[PBE+D3] Ga₂SrO₄ (space group P2₁/c): cell length a = 8.376 angstrom, unit-cell edge length b = 9.035 angstrom, c = 10.767 angstrom, interaxial angle β = 94.04 degrees
[rVV10] Dy₂Ba₃P₄S₁₆ (space group Pbcn): cell length a = 19.220 angstrom, unit-cell edge length b = 10.305 angstrom, c = 12.696 angstrom [experimental value: a = 19.112, b = 10.265, c = 12.602 Å (293 K, diffraction, on the paper's own axes)]
[optB88-vdW] UAs₂ (space group P4/nmm): cell length a = 3.979 angstrom, c = 8.125 angstrom [experimental value: a = 3.954, c = 8.116 Å (diffraction)]
[optB88-vdW] chalcopyrite MgSiP₂ (space group I4̄2d): cell length a = 5.725 angstrom, c = 10.304 angstrom [experimental value: a = 5.72, c = 10.11 Å]